1. MoReS4 (space group P-6m2, No. 187), at p = 6 GPa: r2SCAN+rVV10 lattice parameter a 3.126 angstrom, cell parameter along the c axis 11.60 angstrom, crystallographic density Dx 6.944 g/cm³, mean nearest-neighbor separation 2.384 angstrom, average distance from the Mo site to its 6 nearest neighbors 2.387 angstrom
2. GeSi15 (space group Amm2, No. 38), biaxial ε∥ = +1%, (010) plane: CHGNet 0.3.0 (machine-learned potential) average volume per atom 20.9 Å³/atom
3. GeSi7 (space group Amm2), +0.5% biaxial strain in the (100) plane: LDA harmonic mean of the directional hole effective masses 0.204 m₀, ΔE vs. the undeformed cell 0.693 meV/atom, mean biaxial stress (tension positive) 1.081 GPa
4. Cr2CoPb (space group Fm-3m, No. 225), fixed Cr2CoGa cell: optB86b-vdW near-Fermi-level density of states (DOS, window half-width ≈ 0.2 eV) 1.554 states/eV per atom, average band velocity magnitude at EF 2.078 10⁵ m/s, spin polarization near the Fermi level -29.33 %, maximum local spin moment 0.869 Bohr magnetons
5. CdCoTe2 (space group P-4m2, No. 115), fixed CdMnTe2 cell: PBE maximum local spin moment 2.070 Bohr magnetons
6. LaAuIn (space group P-62m, No. 189): PBE lattice parameter a 7.890 angstrom, cell parameter along the c axis 4.320 angstrom, crystallographic density Dx 9.638 g/cm³, mean nearest-neighbor separation 3.038 angstrom [experiment: a = 7.727, c = 4.315 Å (diffraction)]
7. PtAu (space group R-3m, No. 166): PET-MAD-S 1.6 (machine-learned potential) shear modulus (VRH average) 35.06 GPa, polycrystalline Young's modulus (Hill) 98.86 GPa, relative energy E_rel (reference: P-6m2 structure) -36.17 meV/atom, isotropic Poisson ratio (VRH) 0.410, polycrystalline P-wave velocity 3.391 km/s, transverse sound velocity vt of the polycrystalline aggregate 1.326 km/s
8. Sn2Si4C5Ge (space group P3m1, No. 156), biaxial ε∥ = +3.6%, (10-10) plane: PBEsol+D3(BJ) near-Fermi-level density of states (DOS, window half-width ≈ 0.4 eV) 0.148 states/eV per atom
9. C40 chromium disilicide, uniaxially strained by -1.2% along [0001]: r2SCAN (remark: without LO-TO splitting) maximum zone-center phonon frequency (no LO-TO splitting) 501 cm^-1 [experiment: unstrained CrSi2 (P6422): highest zone-centre phonon = 456 cm⁻¹ (single crystal, 295 K, circularly polarised Raman)]
10. AgInSn (space group P3m1): PET-OMat-S (machine-learned potential) (remark: without LO-TO splitting) maximum zone-center phonon frequency (no LO-TO splitting) 117 cm^-1
11. Hf2ZrS6 (space group R-3, No. 148), biaxial ε∥ = +2.25%, (0001) plane: PET-OMat-S+D3(BJ) (machine-learned potential) ΔE vs. the undeformed cell 10.82 meV/atom, mean biaxial stress (tension positive) 3.467 GPa
12. Hf4Ti3N7 (space group R-3m): PBEsol average volume per atom 10.5 Å³/atom
13. PtHg2 (space group Fm-3m): LDA average volume per atom 21.1 Å³/atom [experiment: PtHg2 (P4/mmm): volume = 21.33 Å³/atom (diffraction)]
14. zirconium trisulfide (space group P21/m, No. 11): LDA average volume per atom 19.6 Å³/atom
15. LaYCuS4 (space group I4mm, No. 107), at p = 15 GPa: PBEsol lattice parameter a 4.040 angstrom, cell parameter along the c axis 14.89 angstrom, crystallographic density Dx 5.734 g/cm³, mean nearest-neighbor separation 2.406 angstrom, minimum first-shell distance around Cu 2.181 angstrom, largest Cu–ligand distance in the first coordination shell 2.183 angstrom
16. Sr2ZrSnO6 (space group P4mm, No. 99): BLYP ΔHf -2.86 eV per atom
17. Cu4AlSi (space group P-6m2), on the lattice of Ni4AlSi: LDA (VWN) near-Fermi-level density of states (DOS, window half-width ≈ 0.2 eV) 0.257 states/eV per atom
18. ErCr2Fe10 (space group Immm, No. 71): PBE average volume per atom 12.5 Å³/atom
19. Cd3VRhO6 (space group P-1, No. 2): r2SCAN magnetic moment per atom 0.18 μ_B/atom
20. Mo4S3Se2Te3 (space group Pm, No. 6): HSE06@PBE calculated bandgap energy 0.99 eV
21. GaAlP2 (space group P3m1, No. 156), uniaxially strained by +0.8% along [0001]: BLYP harmonic mean of the directional hole effective masses 0.270 m₀
22. GeSiO4 (space group C2, No. 5), uniaxially strained by -1.5% along [001], zero transverse strain: rSCAN electron effective mass 0.61 m₀
23. MoAl2 (space group I4/mmm): r2SCAN lowest zone-centre optic mode frequency (negative when imaginary) 252.5 cm^-1
24. TaNbS2F4 (space group P4/mmm, No. 123), uniaxially strained by -1% along [100]: CHGNet 0.3.0 (machine-learned potential) average volume per atom 20.3 Å³/atom